WMoS3Se (space group P3m1) (+1.2% biaxial strain in the (0001) plane) was studied in LDA, where its hole mass (harmonic mean over directions) equals 0.679 m_e. SnGe (space group I-4m2) was studied in LDA, where its density of states within about 0.2 eV of the Fermi level equals 0.413 states/eV per atom and its mean Fermi velocity equals 12.86 10⁵ m/s. W2NbS4Se2 (space group Cm) was studied in PBE+D3(BJ), where its mean distance from the Nb site to its 6 nearest neighbours equals 2.454 Å. In experiments on ZrZn2 (Fd-3m), the volume is 16.86 Å³/atom (diffraction). C15 ZrZn2 (space group Fd-3m) was studied in PET-OMat-S (machine-learned potential), where its volume equals 17 Å³ per atom. Within rev-vdW-DF2, Ru3Pt (space group Pm-3m) is found to have a density of states within about 0.2 eV of the Fermi level of 1.026 states/eV per atom, a mean Fermi velocity of 5.722 10⁵ m/s, a shear modulus (Hill average) of 196.0 GPa, a Young's modulus (Hill average) of 487.4 GPa, an elastic constant C11 of 512.9 GPa and an elastic constant C12 of 218.1 GPa. A free-standing 2D crystal of BiSbTe3 was studied in PBE, where its ionization potential equals 5.2 eV. Experimentally, ScCuO2 (3-layer polytype, R-3m) at ambient pressure has an optical gap of 3.88 eV (powder, UV-vis absorption spectra). delafossite ScCuO2 (space group R-3m) (pressurized to 1.5 GPa) was studied in LDA, where its computed band gap equals 2.2 eV. LuBiGa2O6 (space group P4/mmm) was studied in PBEsol, where its lowest optical phonon at the zone centre (negative if imaginary) equals -190.1 cm⁻¹. When GaN (F-43m) is measured, the band gap is 3.3 eV (zincblende, direct). zinc blende GaN was studied in PBE, where its computed smallest direct gap equals 1.544 eV. Within LDA, ZrCl4 (space group P2/c) is found to have a computed smallest direct gap of 3.468 eV. Measurements on unstrained BeCl2 (Ibam) find a volume of 22.58 Å³/atom (diffraction). Within PET-OMAD-S+D3(BJ) (machine-learned potential), α-BeCl2 (+3% [001] uniaxial strain) is found to have a volume of 21 Å³ per atom. Within PBE, Co3NiSi4 (space group P21) (+4.5% biaxial strain in the (100) plane) is found to have an energy relative to the unstrained cell of 43.92 meV/atom and a mean in-plane stress, positive in tension of 13.23 GPa. In experiments on SrCoO2.5 (Ima2), the ordered moment is 3.12 μB (for Co, give or take 0.13, the larger of two, on the octahedral site, at 10 K, by neutron diffraction, on a powder). Sr2Co2O5 (space group Cc) was studied in PBE+U, where its largest spin moment on one atom equals 2.920 μB. In experiments on unstrained NiF2 (P42/mnm), the band gap is 9.0 eV. Within PBEsol, rutile NiF2 (space group P42/mnm) ((001) biaxial strain, ε = +1.6%) is found to have a computed band gap of 1.0 eV. Within rev-vdW-DF2, NbOCl3 (space group P42/mnm) ((001) biaxial strain, ε = -3.6%) is found to have an energy relative to the unstrained cell of 8.344 meV/atom and a mean in-plane stress, positive in tension of -1.572 GPa. Within HSE06@PBE, Ga3B3N5As (space group Cm) (+1.6% [100] uniaxial strain) is found to have a computed smallest direct gap of 1.414 eV. A free-standing 2D crystal of Sn3ICl5 was studied in RPBE (remark: doubtful), where its ionization potential equals 6.4 eV. Within r2SCAN, PbPt2O3 (space group Cmmm) (at the lattice parameters of PbPd2O3) is found to have a mean distance to the nearest neighbour of 2.116 Å and a mean distance from the Pt site to its 4 nearest neighbours of 2.021 Å. In the lab, HgS (cinnabar, P3121) shows a formation enthalpy of -13.9 kcal/mol (red form). Within r2SCAN+D4, rock salt HgS (space group Fm-3m) (remark: doubtful: it includes the strain energy of another functional's geometry) is found to have an energy of formation of -0.1 eV per atom. Measurements on AlAs (F-43m) find a band gap of 2.17 eV (298 K). wurtzite AlAs (space group P63mc) was studied in GW (G0W0 from LDA), where its computed band gap equals 2.1 eV. Ir3Rh (space group C2/m) was studied in PBE, where its volume equals 14 Å³ per atom. In the lab, unstrained Sn (I41/amd) shows a band gap of 0 eV (a metal, no gap). beta-Sn (space group I41/amd) ((001) biaxial strain, ε = -3%) was studied in PBEsol, where its computed band gap equals 0.0 eV. In the lab, unstrained ZrN (cubic rocksalt, Fm-3m) shows a shear modulus of 157 GPa. In the lab, unstrained ZrN (fcc, Fm-3m) shows a Young's modulus of 510 GPa. ZrN (space group Fm-3m) (at the lattice parameters of TiN) was studied in PBE, where its density of states within about 0.2 eV of the Fermi level equals 0.264 states/eV per atom, its mean Fermi velocity equals 12.01 10⁵ m/s, its shear modulus (Hill average) equals 247.3 GPa, its Young's modulus (Hill average) equals 654.9 GPa, its elastic constant C11 equals 1388 GPa and its elastic constant C12 equals 234.9 GPa. Within PBEsol, BeCd2ZnSe4 (space group Pmm2) is found to have a volume of 24 Å³ per atom.